Calculated properties

DFT-PBEsol run on MgNiGe (P4/nmm) finished: calculated band gap = 0.00 eV
hybrid DFT (HSE06) run on orthorhombic PtZrO₄ (Cmmm) finished: calculated band gap = 2.07 eV
hybrid DFT (HSE06) run on trigonal SnSi₅ (P3̄m1) finished: calculated band gap = 0.41 eV
HSE06+D3 run on rhombohedral As₂TeSe₂ (R3̄m) finished: calculated band gap = 0.39 eV [experimental value: As2TeSe2 (amorphous): optical gap 1.01 eV (optical absorption edge)]
hybrid DFT (HSE06) run on trigonal Sc₂O₂Te (P3̄m1) finished: calculated band gap = 0.37 eV
r2SCANh run on tetragonal BaOsIrB₂ (I4̄m2) finished: calculated band gap = 0.00 eV
hybrid DFT (HSE06) run on monoclinic GeSi₈ (P2₁/m) finished: calculated band gap = 1.21 eV
HSEsol run on orthorhombic AgAu₄I₃Br₂ (C222₁) finished: calculated band gap = 2.66 eV
hybrid DFT (HSE06) run on HfO2 (Pmn21) finished: calculated band gap = 5.48 eV [experimental value: HfO2 (phase not stated): band gap 6.0 eV (gate dielectric)]
DFT (r2SCAN) run on tetragonal Pd₂PtS₃ (P4₂/mmc) finished: calculated band gap = 0.11 eV
DD-RSH-CAM run on orthorhombic CaMg₂P₂ (Pnma) finished: calculated band gap = 2.48 eV
DD-r2SCANH with spin-orbit coupling run on orthorhombic Tl₃VO₄ (Imm2) finished: calculated band gap = 3.54 eV
DD-r2SCANH run on monoclinic Mg₃Al₈Si₃P₁₄ (Pm) finished: calculated band gap = 2.74 eV
hybrid DFT (HSE06) run on orthorhombic Hf₂IrPtSnBi (Pmm2) finished: calculated band gap = 1.04 eV
hybrid DFT (HSE06) run on B-V2O5 (C2/c) finished: calculated band gap = 2.64 eV [experimental value: V2O5 (Pmmn): band gap 2.23 eV]
hybrid DFT (HSE06) run on monoclinic PdVB₅P₆O₂₆ (P2) finished: calculated band gap = 1.99 eV
DFT (r2SCAN) run on rhombohedral NiB₁₂ (R3̄m) finished: calculated band gap = 0.58 eV
DFT (r2SCAN) run on cubic TiPdPb (F4̄3m) finished: calculated band gap = 0.44 eV
DD-r2SCANH with spin-orbit coupling run on Ca6N2Te3 (R-3c) finished: calculated band gap = 3.33 eV
hybrid DFT (HSE06) run on Tl2Ca2O5 (Cmc21) finished: calculated band gap = 2.08 eV
hybrid DFT (HSE06) run on hexagonal KTaSe₂ (P6₃/mmc) finished: calculated band gap = 1.10 eV
r2SCAN+rVV10 run on CsTaI6 (C2/c) finished: calculated band gap = 1.17 eV
hybrid DFT (HSE06) run on rhombohedral DySi₃O (R3̄m) (remark: 4f levels left out) finished: calculated band gap = 1.12 eV
hybrid DFT (HSE06) run on 3R-GaSe finished: calculated band gap = 1.84 eV [experimental value: band gap 2.1 eV (Photoluminescence)]
HSE06+D3 run on chalcopyrite CuGaTe2 (I-42d) finished: calculated band gap = 1.57 eV [experimental value: band gap 1.24 eV (300 K, p-type)]
hybrid DFT (HSE06) run on orthorhombic Bi₂O₂(TeO₃) (Cmce) finished: calculated band gap = 2.96 eV [experimental value: Bi2O2(TeO3) (Aem2): band gap 3.21 eV]
hybrid DFT (HSE06) run on hexagonal MoTe₂ finished: calculated band gap = 1.22 eV [experimental value: band gap 1.0 eV (indirect, bulk)]
r2SCAN+rVV10 run on hexagonal NaNbO₂ (P6₃/mmc) finished: calculated band gap = 1.73 eV
hybrid DFT (HSE06) run on Sn2GeRuS4 (P1) finished: calculated band gap = 1.96 eV
r2SCAN+rVV10 run on tetragonal Cu₂MgGeTe₄ (I4̄2m) finished: calculated band gap = 0.36 eV
hybrid DFT (HSE06) run on orthorhombic BeSiN₂ (Pmc2₁) finished: calculated band gap = 6.41 eV
DFT (r2SCAN) run on rhombohedral Sc₂GeSe₄ (R3̄m) finished: calculated band gap = 1.47 eV